At the HSE06+D3 level, AlB2-type CrB2 [P6/mmm] shows a total magnetic moment per atom of 0.8 μB/atom.
According to optB88-vdW, Heusler Pd2HfGa has a total magnetic moment per atom of 0.0 μB/atom.
According to BLYP, perovskite KCuF3 [I4/mcm] (remark: in its own antiferromagnetic order) has a total magnetic moment per atom of 0.0 μB/atom.
At the PBEsol level, Heusler Mn2VAl [Fm-3m] shows a total magnetic moment per atom of 0.5 μB/atom. In experiments on Mn2VAl (Fm-3m), the saturation moment per atom is 0.485 μB (full Heusler, 5 K, magnetisation).
At the revPBE+D3 level, ytterbium phosphide (YbP) [Fm-3m] shows a total magnetic moment per atom of 0.0 μB/atom.
At the vdW-DF2 level, ZnCr2Se4 [Fd-3m] shows a total magnetic moment per atom of 0.9 μB/atom. In experiments on it, the saturation moment per atom is 0.82 μB (spinel, in a saturating field, 5 K, magnetometry).
According to r2SCAN, Mn3Sn [P63/mmc] has a total magnetic moment per atom of 1.0 μB/atom.
At the MS2 level, B2 ruthenium aluminide [Pm-3m] shows a total magnetic moment per atom of 0.0 μB/atom.
According to RPBE, hexagonal MnPtGa [P63/mmc] (remark: in its own antiferromagnetic order) has a total magnetic moment per atom of 0.0 μB/atom. When it is measured, the saturation moment per atom is 1.05 μB (Ni2In type, powder, magnetometry).
At the HSE06+D3 level, YbB6 [Pm-3m] shows a total magnetic moment per atom of 0.0 μB/atom.
According to revPBE, nickel sulfate (NiSO4) [Cmcm] (remark: in its own antiferromagnetic order) has a total magnetic moment per atom of 0.0 μB/atom.
According to AM05, fluorite-type lanthanum dihydride has a total magnetic moment per atom of 0.0 μB/atom.
At the RPBE level, Sc5Pb3 [P63/mcm] shows a total magnetic moment per atom of 0.0 μB/atom.
According to HSE06+D3, C14 TiCr2 [P63/mmc] has a total magnetic moment per atom of 0.1 μB/atom.
According to MS2, cubic MnV2O4 has a total magnetic moment per atom of 0.4 μB/atom. As measured, it has a saturation moment per atom of 0.3 μB (spinel, 4.2 K).
At the vdW-DF-cx level, hcp erbium (remark: 4f moments left out) shows a total magnetic moment per atom of 0.0 μB/atom. When it is measured, the saturation moment per atom is 9.1 μB (0 K).
According to vdW-DF3-opt2, BaMnF4 [Cmc21] (remark: in its own antiferromagnetic order) has a total magnetic moment per atom of 0.0 μB/atom.
At the revPBE+D3 level, cerium monosilicide (CeSi) [Pnma] shows a total magnetic moment per atom of 0.3 μB/atom. As measured, it has a saturation moment per atom of 0.875 μB (orthorhombic FeB-type, single crystal).
At the RPBE level, YCo3B2 [P6/mmm] shows a total magnetic moment per atom of 0.0 μB/atom.
According to PBEsol, europium(II) tungstate (EuWO4) [I41/a] has a total magnetic moment per atom of 1.2 μB/atom.
At the RPBE level, EuMnO3 [Pnma] shows a total magnetic moment per atom of 0.6 μB/atom.
At the SCAN level, MoPt2-type VPt2 (remark: in its own antiferromagnetic order) shows a total magnetic moment per atom of 0.0 μB/atom.
At the MS2 level, B2 YRh shows a total magnetic moment per atom of 0.0 μB/atom.
At the r2SCAN+D4 level, WAl4 [Cm] shows a total magnetic moment per atom of 0.0 μB/atom.
At the HSEsol level, nickel phosphorus trisulfide (NiPS3) [C2/m] (remark: in its own antiferromagnetic order) shows a total magnetic moment per atom of 0.0 μB/atom.
According to PBEsol, EuIn2As2 [P63/mmc] has a total magnetic moment per atom of 1.4 μB/atom. Experiment gives it a saturation moment per atom of 1.38 μB (single crystal, in a saturating field, 2 K, magnetization isotherm).
At the optB86b-vdW level, Fe2BP3O12 [P63/m] (remark: in its own antiferromagnetic order) shows a total magnetic moment per atom of 0.0 μB/atom.
According to LAK, LuCo3 [R-3m] has a total magnetic moment per atom of 1.2 μB/atom.
According to HSEsol, CoGa3 [P42/mnm] has a total magnetic moment per atom of 0.0 μB/atom.
According to PBE, Cu2MnAl Heusler alloy has a total magnetic moment per atom of 0.9 μB/atom. Measurements on it find a saturation moment per atom of 0.95 μB (moment per Mn).
According to rVV10, tetragonal Heusler Rh2FeSn has a total magnetic moment per atom of 1.0 μB/atom. Experimentally, it has a saturation moment per atom of 0.76 μB (tetragonally distorted Heusler, from low-field study).
According to vdW-DF-cx, HoIr [Pm-3m] (remark: 4f moments left out) has a total magnetic moment per atom of 0.0 μB/atom.